First-principles data

Formula & Space group & Case & Theory & Remark & Result & observed \\
\hline
ZrPd$_{5}$In$_{4}$(101) surface & P4/mmm & film 6.5 angstroms in thickness & HSE06 hybrid DFT & - & E$_{vac}$ − E$_{F}$ 4.17 eV & - \\
Sr$_{2}$YTaO$_{6}$(010) surface & P2$_{1}$/c & film 11.7 angstroms in thickness & DFT (PBEsol) & - & surface energy 1.20 J/m^2 & - \\
LaZnSbS & R$\bar{3}$m & point defect Hf$_{La}$, site fraction 1/8 & AM05 & doubtful: it includes the strain energy of another functional's geometry & substitution energy 2.39 eV & - \\
Hf2MoPtSi2 & Pmn21 & (010) surface, 13.4 Å film & DFT (PBEsol) & - & surface energy 2.81 J/m^2 & - \\
CaBi(110) surface & P4/mmm & film 5.2 angstroms in thickness & r2SCAN meta-GGA & - & density of states within about 0.2 eV of the Fermi energy 1.048 states/eV per atom & - \\
Ba$_{3}$Ga$_{2}$Si$_{4}$ & C2/m & - & PET-OMat-S (machine-learned potential) & - & atomic volume 26.5 Å³/atom & - \\
LaPtAs & P6$_{3}$/mmc & point defect V$_{As}^{0}$, 36 atoms per supercell, pure elements as reference & DFT (PBEsol) & - & E$_{f}$ 3.36 eV & - \\
HfZrFe$_{2}$Cu & Cc & - & r2SCAN meta-GGA & - & density of states within about 0.4 eV of the Fermi energy 0.980 states/eV per atom; formation energy referenced to the C2/c phases of Zr$_{2}$Fe$_{2}$Cu and Hf$_{2}$Fe$_{2}$Cu 1.100 meV atom⁻¹ & - \\
AgSn & P6$_{3}$/mmc & - & SCAN & - & density of states within about 0.4 eV of the Fermi energy 0.347 states/eV per atom & - \\
Ba$_{2}$MgSbO$_{6}$ & Fm$\bar{3}$m & - & DFT-LDA & - & density of states within about 0.4 eV of the Fermi energy 0.668 states/eV per atom & - \\
AuAgCuIn3 & C2/m & (110) surface, 4.7 Å film & DFT (PBEsol) & - & surface energy 0.68 J/m^2 & - \\
K$_{3}$Ta$_{2}$NbO$_{9}$ & Cmmm & point defect V$_{O}^{0}$ (site 2 of 4), 30 atoms per supercell, pure elements as reference & DFT (PBEsol) & - & E$_{f}$ 5.72 eV & - \\
Ca2CuO3 & Immm & (100) surface, 4.8 Å film & HSEsol & - & calculated bandgap energy 0.00 eV & bulk Ca2CuO3 (Immm): band gap 1.7 eV (electron spectroscopy) \\
Y2ZrSb3 & I4/mmm & Pb substituting for Sb (next to 2 Y and 4 Zr), 1 in 15 & DFT-LDA & doubtful: it includes the strain energy of another functional's geometry & substitution energy 0.84 eV & - \\
Mg$_{5}$PdAg$_{4}$ & P4/mmm & - & r2SCAN meta-GGA & - & a-axis lattice constant 3.255 angstrom; length of lattice vector c 16.55 angstrom; calculated density 6.244 g cm⁻³; average nearest-neighbor distance ⟨d$_{NN}$⟩ 2.824 angstrom; shortest interatomic contact 2.755 angstrom & - \\
Ba5Zn4Cd2 & Amm2 & - & HSEsol+SOC & - & density of states within about 0.4 eV of the Fermi energy 0.723 states/eV per atom & - \\
BaCoSi$_{2}$(100) surface & Pmmn & film 7.7 angstroms in thickness & DFT-LDA & doubtful: it includes the strain energy of another functional's geometry & surface energy 1.42 J/m^2 & - \\
FeCo$_{2}$Ga & Fm$\bar{3}$m & point defect Rh$_{Fe}$, site fraction 1/8 & r2SCAN meta-GGA & - & density of states within about 0.4 eV of the Fermi energy 0.477 states/eV per atom; spin polarisation near the Fermi level -26.05 %; net spin magnetisation per cell 40.27 μ_B; maximum spin magnetic moment on a single atom 2.904 μ_B & - \\
LiO & C2/m & point defect Mg$_{Li}$, site fraction 1/24 & PBEsol+SOC & - & net spin magnetisation per cell 0.999 μ_B; maximum spin magnetic moment on a single atom 0.404 μ_B; maximum magnitude of the site-projected orbital moment 0.002 μ_B & - \\
BaCa$_{3}$Se$_{4}$ & P4/mmm & - & HSE06 hybrid DFT & - & CBM effective mass 0.40 m0 & - \\
ZrMoGe & Pnma & - & HSE12s & - & density of states within about 0.4 eV of the Fermi energy 0.354 states/eV per atom & - \\
Ti$_{3}$Au$_{4}$Al & I4/mmm & - & DFT (PBEsol) & - & calculated bandgap energy 0.00 eV & - \\
AlGa$_{7}$C$_{6}$ & Pm & - & DFT (PBEsol) & doubtful: it relaxed to a cell whose proportions differ from the given one's by over 8% & formation energy 0.43 eV atom⁻¹ & - \\
Rh$_{3}$GeBi$_{2}$ & Cmc2$_{1}$ & - & rev-vdW-DF2 & - & density of states within about 0.4 eV of the Fermi energy 0.535 states/eV per atom & - \\